Measurements on PbFCl (P4/nmm) find a band gap of 5.2 eV (single crystal, reflection spectroscopy). At the GW (G0W0 from PBE) level, matlockite (PbFCl) shows a calculated Eg (direct) of 5.435 eV.